Simulation summary

When BaC4O4 (I4/mcm) is calculated with r²SCAN, the density is 3.29 g cm⁻³, the decomposition energy (negative if stable) is 320 meV/atom and the E_coh is 6.14 eV/atom. We ran r2SCAN+rVV10 on BaIn4Se7 (Pc, monoclinic) (temperature: 300) and found that its lattice thermal conductivity along [001] at room temperature obtained by solving the BTE with r2SCAN force constants is 0.34 W m-1 K-1. We ran AMSET (on r2SCAN's bands) on SrLa4ON4 (I4, tetragonal) (wavelength: 193, thickness: 1000, diameter: 30, bias: 2, gap: HSE06, bands: semilocal) and found that its electron drift mobility in the photodiode is 79.6 cm²/(V s) and its mobility μ_p of holes in the photodiode material is 24.4 cm²/(V s). Measurements on K2NaInAs2 (Ibam) find a volume of 29.26 Å³/atom (diffraction). We ran r2SCAN+rVV10 on K2NaInAs2 (Ibam, orthorhombic) and found that its cell volume per atom is 29 A^3/atom. We ran an independent-particle absorption spectrum (r2SCAN+rVV10, shifted to HSE06's gap) on Cu2ZnGeTe2S2 (C2, monoclinic) and found that its computed offset of the absorption edge above E_g is 0.04 eV, its birefringence value (Δn) at λ = 589 nm is 0.771 and its real refractive index (589 nm) is 3.35. We ran r²SCAN on PtGeS (Pca21, orthorhombic) and found that its largest principal value of the r2SCAN BTE lattice thermal conductivity tensor at room temperature is 25.28 W m-1 K-1. We ran r2SCAN with independent particles and HSE06's gap, at long wavelengths on BiTa7O19 (P-6c2, hexagonal) and found that its zero-frequency birefringence at the independent-particle level is 0.050 and its zero-frequency IPA refractive index n(0) is 2.23. We ran AMSET (on HSE06's bands) on Cs3KS4 (Immm, orthorhombic) and found that its electron drift mobility in the photodiode is 5.6 cm²/(V s) and its mobility μ_p of holes in the photodiode material is 0.8 cm²/(V s). In experiments on CdAs2 (I4122), the size of the birefringence is 0.3 (at 10000 nm, optically positive, infrared dispersion of the refractive indices). We ran r2SCAN+D4 with independent particles and HSE06's gap, at long wavelengths on cadmium diarsenide (I4122, tetragonal) and found that its zero-frequency birefringence at the independent-particle level is 0.165 and its zero-frequency IPA refractive index n(0) is 3.49. We ran AMSET without the carriers' screening of phonons (r2SCAN's bands fitted to HSE06's, with spin-orbit coupling) on chalcopyrite magnesium germanium phosphide and found that its polar optical phonon (POP) fraction of intrinsic electron scattering at 600 K is 94 %, its AMSET n-type PF_best/PF_worst at 600 K and the optimal doping for the best axis is 1.4, its AMSET-calculated best-axis power factor (PF) at 600 K, maximized over electron concentration is 36.6 μW/(cm K²), its n-type electrical conductivity from AMSET at a carrier density of 10¹⁹ cm⁻³ and T = 600 K is 101 S/cm and its electron mobility at n = 10¹⁹ cm⁻³ and 600 K (AMSET) is 63 cm²/(V s). We ran r2SCAN, from the optical spectrum on Hg7In (Fm-3m, cubic) and found that its Drude plasma energy ħω_p is 5.07 eV. We ran r²SCAN on Ba2Nb2O7 (P-1, triclinic) and found that its ε_inf is 3.32, its frequency of the softest optical mode at the Brillouin-zone center is 27 cm⁻¹ and its wavenumber of the highest vibrational mode at the Brillouin zone center with TO–LO splitting is 875 cm⁻¹. We ran HSE on SrCoRuO5 (P21/c, monoclinic) and found that its computed E_g is 1.8 eV. We ran r²SCAN on Sr3IrO6 (P21/c, monoclinic) and found that its net magnetic moment μ is 0.0 Bohr magnetons per atom. We ran r²SCAN on Pr2Rh2Ge (C2/c, monoclinic) (remark: 4f moments left out) and found that its net magnetic moment μ is 0.0 Bohr magnetons per atom. When Hf4GeN3 (P63/mmc) is calculated with r²SCAN, the cell volume per atom is 13 A^3/atom. When lithium selenate (P21/c, monoclinic) is calculated with the Bethe-Salpeter equation (on r2SCAN's bands), the lowest singlet exciton binding energy from the Bethe–Salpeter equation is 1.284 eV, the singlet–triplet energy gap ΔE_ST is 236.5 meV, the polarization-maximized oscillator strength of the lowest bright excitonic transition is 0.3 per nm³, the total oscillator strength per unit volume of the lowest-energy bright exciton is 0.12 per nm³, the energy of the first non-dark singlet exciton relative to the lowest singlet is 144 meV and the E(first bright exciton) − E(S_1) is 632 meV. When In2GeTe (I-42d) (start: r²SCAN) is calculated with GW (G0W0@r2SCAN), the computed E_g is 0.4 eV. When BiMoO4 (Pnna) is calculated with r²SCAN (remark: the magnetic order is undecided), the net magnetic moment μ is 0.2 Bohr magnetons per atom. When BaBi2O4 (C2/m, monoclinic) is calculated with r²SCAN, the cell volume per atom is 22 A^3/atom. We ran Boltzmann equation in the hybrid HSE06, with Sr's mass set to 24.3 on Sr6ZrO8 (Fm-3m, cubic) (temperature: 600, mass of: Sr, mass: 24.3) and found that its average lattice thermal conductivity at 600 K from the Boltzmann transport equation (HSE06, mass of one element changed) is 3.13 W m-1 K-1, its maximum directional κ_lat at T = 600 K from the phonon BTE with HSE06 force constants and an artificial mass for one element is 3.13 W m-1 K-1, its lattice thermal conductivity along the least conductive direction at 600 K (BTE, HSE06, atomic mass of one element changed) is 3.13 W m-1 K-1, its κ_L,max/κ_L,min at 600 K (HSE06 phonon BTE, mass of one element altered) is 1.00, its HSE06-BTE mean phonon thermal conductivity κ_ph at 600 K with no isotope disorder and the mass of one element substituted is 3.14 W m-1 K-1 and its average fractional linewidth Γ/ω at T = 600 K from the HSE06 phonon BTE with a fictitious mass for one atomic species is 4.92 %. We ran r²SCAN on ZrTi2Ni (Cmcm) and found that its lowest principal value of ρ_e-ph at room temperature from the r2SCAN functional is 36.27 μΩ·cm, its resistivity ratio of the least conductive to the most conductive direction at the r2SCAN level is 2.31, its phonon-limited resistivity at 77 K from the Ziman formula (r2SCAN) is 7.13 μΩ·cm, its phonon-limited temperature coefficient of resistivity α (r2SCAN, 300 K) is 0.365 % per K, its Drude relaxation time at room temperature (r2SCAN) is 11.8 fs and its intraband plasma energy at the r2SCAN level is 2.97 eV. In the lab, BaGa(BO3)F2 (P63/m) shows a volume of 12.54 Å³/atom (diffraction). When BaGa(BO3)F2 (P-62c) is calculated with r²SCAN, the cell volume per atom is 12 A^3/atom. When the (120) face of Y4Ga2O (P21/m, monoclinic) is calculated with r²SCAN, the work function Φ is 3.4 eV.